cubic LaNiO3 | DFT-PBEsol | volume: 11 Å3/atom [experimental value: LaNiO3 (R-3c): volume = 11.30 Å³/atom (diffraction)]
Ti2VW3 (P4/mmm) | DFT-PBEsol | volume: 15 Å3/atom